formula; symmetry; system; method; remark; result; experiment
V2SrO5; Pmmn; gap: HSE06, wavelength: 589, thickness: 500; r²SCAN+U with independent particles and HSE06's gap, at long wavelengths; -; "long-wave refractive index by independent particles 1.98; long-wave birefringence by independent particles 0.142"; -
Ti2AsH; Cmcm; -; r2SCAN; -; bulk modulus 142 GPa; -
VTiP; Pnma; -; r²SCAN+rVV10; -; calculated band gap 0.00 eV; -
CuGd3O6; P-1; -; r²SCAN+U+rVV10; -; "shear modulus 57 GPa; Young's modulus 151 GPa"; -
In4Mn; Im-3m; -; PBEsol+DMFT at 600 K with a fixed double counting, paramagnetic; -; "paramagnet's gap by DMFT 0.0 eV; instantaneous local moment by DMFT 2.713 μB; lasting local moment by DMFT 2.02 μB"; -
IrSbTe; P2_13; -; r²SCAN+D4; -; net moment 0.00 μB/atom; -
Ir2Ti2Dy; I4/mmm; -; r²SCAN+DMFT at 600 K with a fixed double counting; 4f levels left out; magnetic ions' share of the states at the poorer edge of the gap by DMFT, taken as 0 if there is no gap or a wide band sets it 0.00 %; -
TiV3O9; P21; -; r²SCAN+U; the magnetic order is undecided; net moment 0.08 μB/atom; -
RuHfSr2O6; P2_1/c; -; r2SCAN; -; energy of formation -2.85 eV/atom; -
PtZr6Sb2(10-10) surface; P-62m; -; r2SCAN; -; work function 3.94 eV; -
Ni7O8(210) surface; Fm-3m; -; r2SCAN; may be polar; surface energy 1.69 J/m2; -
MgAl2Te4; I-4; -; r²SCAN+rVV10; -; energy of formation -0.69 eV/atom; -
hercynite (iron aluminate); -; -; r2SCAN; -; volume 9.6 Å³/atom; volume = 9.69 Å³/atom (diffraction)
BaLi2Se2; I4/mmm; -; HSE06; -; "calculated least direct gap 2.59 eV; calculated band gap with spin-orbit coupling 2.51 eV"; -
BaSrS2; P4/mmm; -; HSE06; -; net moment 0.00 μB/atom; -
ZrSnO4; P2/c; -; r2SCAN; -; energy of formation -2.77 eV/atom; -